DFT results

compound	symmetry	system	method	remark	result	experiment
tetragonal MgZrAg	P4/nmm	-	DFT (r2SCAN)	-	energy of formation -0.14 eV per atom	-
triclinic Hf₁₁N₁₂	P1̄	(12̄0) surface plane	DFT (PBEsol)	-	work function 2.67 eV	-
Ba4Lu6O13	Iba2	-	DFT (r2SCAN)	-	net moment 0.00 μB per atom	-
CaRh6Si3As	P-6m2	-	DFT (r2SCAN)	-	volume 14.7 Å³ per atom	-
cubic LiRh₂As	Fm3̄m	(110) surface plane	DFT (r2SCAN)	-	surface energy 0.98 J/m²	-
Sc2PdCu	P4/mmm	(102) surface	DFT (r2SCAN)	-	surface energy 1.34 J/m²	-
TbZnGe	P63/mmc	-	r²SCAN+rVV10	-	bulk modulus 89 GPa	-
monoclinic CsKSnS₃	C2/m	-	G0W0 with spin-orbit coupling	-	calculated band gap 4.27 eV	-
PdSb7Te16F48	P1	-	r²SCAN+rVV10	-	volume 17.8 Å³ per atom	-
tetragonal Ba₂OSe	P4/nmm	-	hybrid DFT (HSE06)	-	calculated least direct gap 3.03 eV; calculated band gap with spin-orbit coupling 2.92 eV	-
SrBiS2F	P4/nmm	-	r²SCAN+rVV10	-	energy of formation -2.03 eV per atom	-
beta-ZnMoO₄	-	(010) surface plane	DFT (r2SCAN)	-	adsorption energy of H2O on a metal or metalloid ion -0.75 eV; adsorption energy of CO on a metal or metalloid ion -0.28 eV; adsorption energy of CO on a metal or metalloid ion less that of H2O 0.47 eV	-
Cu2CdGeTe2Se2	Fmm2	-	r²SCAN+rVV10	-	density 5.93 g/cm³; energy above competing phases 30 meV/atom; cohesive energy 3.29 eV/atom	-
orthorhombic Ni₂PtB	Cmcm	-	DFT (r2SCAN)	-	bulk modulus 245 GPa	-
monoclinic Cu₂HgSnTe₂S₂	C2	-	r²SCAN+rVV10	-	bulk modulus 61 GPa	-
tetragonal ZrAuGa₂	P4/mmm	(101) surface plane	DFT (r2SCAN)	-	work function 4.36 eV	-
defect chalcopyrite MnGa₂S₄	-	-	DFT (r2SCAN)	-	volume 21.9 Å³ per atom	MnGa2S4 (C2/c): volume = 20.77 Å³/atom (diffraction)
chalcopyrite BeSnP₂	-	-	hybrid DFT (HSE06)	-	calculated least direct gap 1.74 eV; calculated band gap with spin-orbit coupling 1.59 eV	-
tetragonal Pt₂CuIn	P4/mmm	-	DFT (r2SCAN)	-	spin polarisation of the current, negative for the minority spin 0.00 %; lowest plasma frequency of any direction 4.61 eV; highest plasma frequency of any direction 6.22 eV; resistivity times mean free path 15.3 10⁻¹⁶ Ω m²; resistivity times mean free path, along the best axis 11.4 10⁻¹⁶ Ω m²; resistivity times mean free path, along the worst axis 18.4 10⁻¹⁶ Ω m²	-
orthorhombic In₃PTe₃	Pmn2₁	-	r²SCAN+rVV10	-	bulk modulus 35 GPa	-
orthorhombic GaAl₄Sb₅	Imm2	(100) surface plane	r²SCAN+rVV10	-	surface energy 0.75 J/m²	-
tetragonal LaPd₂Au	P4/mmm	(111) surface plane	DFT (r2SCAN)	-	work function 3.52 eV	-
monoclinic Tl₂PbZrSe₄	C2/c	neutral Pb-site vacancy	r²SCAN+rVV10	-	change of the net moment by a vacancy 0.00 μB	-
hexagonal Zr₆CoBi₂	P6̄2m	-	DFT (r2SCAN)	-	net moment 0.00 μB per atom	-
ScSbTe3	Pnma	-	hybrid DFT (HSE06)	-	calculated band gap 1.15 eV	-
beta-PtO2	Pnnm	interstitial Ag	DFT (r2SCAN)	may include the filling of a band	binding energy of one added Ag atom -5.45 eV	-
hexagonal LuBeGe	P6̄m2	-	r²SCAN+rVV10	-	elongation of the equilibrium shape 1; flatness of the equilibrium shape 1.06; mean surface energy of the equilibrium shape 1.789 J/m²; formation energy of a 5 nm particle -0.470 eV per atom; sphericity of the equilibrium shape 0.93	-
Zr2As3Se	P4/nmm	-	DFT (r2SCAN)	-	net moment 0.00 μB per atom	-
monoclinic Hf₆CN₅	C2/m	-	DFT (r2SCAN)	-	density 13.58 g/cm³; energy above competing phases 11 meV/atom; cohesive energy 7.60 eV/atom; states at Fermi level 0.25 per eV per atom	-
monoclinic InGa₇Nb₈O₃₂	Cm	-	r²SCANh	-	calculated band gap with spin-orbit coupling 4.84 eV; density 5.12 g/cm³; energy above competing phases 12 meV/atom	-
cubic Sc₃VO₆	Ia3̄	-	r²SCAN+U	-	calculated least direct gap 1.76 eV	-
TiSb2	I4/mcm	(110) surface	DFT (r2SCAN)	-	surface energy 0.96 J/m²	-